Compound, Symmetry, Case, Functional, Remark, Result, expt.
BaLa4Y5, P-6m2, (0001) surface, DFT (PBE), -, surface energy 0.43 J/m², -
"GaP (dopant: Mg, dopant density: 1.2×10¹⁵/cm³, applied strain: +0.52%)", -, -, effective-mass theory with HSE06 parameters and dopant level, the next with an even envelope, splitting to the next level 29.9 meV, -
TlCsF₂, P2₁/m, -, DFT (r2SCAN), -, electronic permittivity by r2SCAN 2.98, -
Pd₂Hf₂Ca(001) surface, I4/mmm, alternative slab cut, DFT (r2SCAN), -, surface energy 1.33 J/m², -
"WS₂ containing 10^20 Nb atoms/cm³, grown at 1100 °C and anion richness 0.9 (0 = anion-poor, 1 = anion-rich)", -, -, VASP (PBEsol), "in holes, at the solubility limit", log10 of the doping limit per cm³ 20.97, -
calcium ferrite-type TiScNaO₄, -, -, DFT (r2SCAN), -, volume 11.1 Å³ per atom, -
BaZn2F6, P-31m, -, DFT (r2SCAN), -, magnetic moment 0.00 μB per atom, -
Pa₂SbTe(111) surface, Fm-3m, -, r2SCAN+rVV10, -, work function 3.49 eV, -
NaHoCl4, P-1, -, r2SCAN+rVV10, 4f moments left out, magnetic moment 0.00 μB per atom, -
Ti₆N₂H(11-21) surface, P-31m, -, DFT (r2SCAN), -, surface energy 1.98 J/m², -
SnNa₂TeO₆, R3, -, r2SCAN+rVV10, -, volume 12.8 Å³ per atom, SnNa2TeO6 (P21/c): volume 11.35 Å³/atom (diffraction)
RbPb2Br5, I4/mcm, -, r2SCAN+rVV10, -, volume 31.7 Å³ per atom, volume 32.05 Å³/atom (diffraction)
CN grafted onto the C-polar (111) surface of 3C-SiC strained by +2.5%, -, -, VASP (PBE), counted from the hydrogen-terminated face, added surface stress -2.34 N/m, -
MnBrCl, P21/c, -, r2SCAN+rVV10, -, volume 24.6 Å³ per atom, -
CdYF₅, C2/c, -, DFT (r2SCAN), -, magnetic moment 0.00 μB per atom, -
CsNiRu2Sb3, Immm, -, r2SCAN+rVV10, -, density 6.39 g/cm³; cohesive energy 4.11 eV/atom; states at Fermi level 0.317 per eV per atom, -
SrSbS3, Cc, -, r2SCAN+rVV10, -, density 3.62 g/cm³; cohesive energy 3.91 eV/atom, -
Pt₂Na₂O₃, P4₁2₁2, nitrogen dopant on an oxygen site, DFT (r2SCAN), -, room-temperature width of the acceptor's emission band 0.38 eV; defect's Huang-Rhys factor 5.8, -
SnZnIrLaSi, P4/nmm, -, DFT (r2SCAN), -, volume 20.6 Å³ per atom, -
NiCaSi₂, Cmcm, -, DFT (r2SCAN), -, volume 16.7 Å³ per atom, -
ZrCo2Si2, I4/mmm, -, DFT (r2SCAN), -, volume 13.3 Å³ per atom, -
PbAuCa(021) surface, Pmmn, alternative slab cut, DFT (r2SCAN), -, surface energy 0.73 J/m², -
La2BeTiO6, R-3, -, DFT (r2SCAN), -, magnetic moment 0.00 μB per atom, -
Sr₂NBr, R-3m, -, DFT (r2SCAN), -, density 4.56 g/cm³; energy above competing phases -109 meV/atom; cohesive energy 3.95 eV/atom, -